Simulation summary

Task: estimate the r2SCAN+rVV10 result for monoclinic Cu2SnTaTe5 (C2).
Answer: volume per atom 29.4 A^3/atom

Q: What does r2SCANh give for MgBeTe2 (I-42d)?
A: The volume per atom is 27.7 A^3/atom.

Q: What does r2SCAN meta-GGA give for orthorhombic Cr2Co4P3 (Pnma)?
A: The volume per atom is 11.2 A^3/atom.

Task: estimate the r2SCAN meta-GGA result for orthorhombic SrN2 (Immm).
Answer: volume per atom 16.7 A^3/atom

Q: What does r2SCAN meta-GGA give for cubic ScFe (Pm-3m)?
A: The volume per atom is 17.0 A^3/atom.

Q: What does r2SCAN meta-GGA give for orthorhombic Zr3Mo2Co2Si2 (Amm2)?
A: The volume per atom is 16.3 A^3/atom.

Task: estimate the r2SCAN+U result for monoclinic SrCoO2F (P2_1) (ISPIN = 1).
Answer: volume per atom 12.6 A^3/atom

Task: estimate the r2SCAN meta-GGA result for monoclinic SrCoSc2S6 (Cm).
Answer: volume per atom 19.8 A^3/atom

Q: What does r2SCAN meta-GGA give for tetragonal ScHf2TiGe2 (P-4m2)?
A: The volume per atom is 18.7 A^3/atom.

Task: estimate the r2SCAN+rVV10 result for α-MnTe (P63/mmc).
Answer: volume per atom 24.0 A^3/atom
As measured, MnTe (P63/mmc) has a volume of 25.08 Å³/atom (diffraction).

Q: What does r2SCAN meta-GGA give for Ru3Ge2 (P21)?
A: The volume per atom is 14.1 A^3/atom.

Q: What does r2SCAN meta-GGA give for tetragonal VPd5Cu2 (P4/mmm)?
A: The volume per atom is 13.9 A^3/atom.

Q: What does r2SCAN meta-GGA give for MnIrB (Pm)?
A: The volume per atom is 11.5 A^3/atom.

Task: estimate the r2SCAN meta-GGA result for orthorhombic Co2Si3O8 (I2_12_12_1).
Answer: volume per atom 12.8 A^3/atom

Task: estimate the r2SCAN meta-GGA result for rhombohedral YCoSi2 (R-3m).
Answer: volume per atom 16.1 A^3/atom

Task: estimate the r2SCAN+rVV10 result for monoclinic SiSe (C2).
Answer: volume per atom 23.3 A^3/atom

Q: What does r2SCAN+rVV10 give for cubic PdC (F-43m)?
A: The volume per atom is 12.7 A^3/atom.

Task: estimate the r2SCAN+rVV10 result for Cu2PF (P-1) (no spin).
Answer: volume per atom 13.5 A^3/atom

Q: What does r2SCAN meta-GGA give for triclinic LuMoO3 (P-1)?
A: The volume per atom is 11.9 A^3/atom.

Task: estimate the r2SCAN meta-GGA result for KCuMoO4(OH) (Pnma).
Answer: volume per atom 13.4 A^3/atom

Q: What does r2SCAN meta-GGA give for orthorhombic SrMg2O3 (Cmc2_1)?
A: The volume per atom is 14.3 A^3/atom.

Task: estimate the HSE06 hybrid DFT result for MgZnSe2 (R3m).
Answer: volume per atom 24.8 A^3/atom

Task: estimate the r2SCAN meta-GGA result for CsBC2O6 (I-42d).
Answer: volume per atom 15.0 A^3/atom

Q: What does r2SCAN meta-GGA give for rhombohedral Ti3TaFe2Ru6Ge4 (R-3m)?
A: The volume per atom is 13.7 A^3/atom.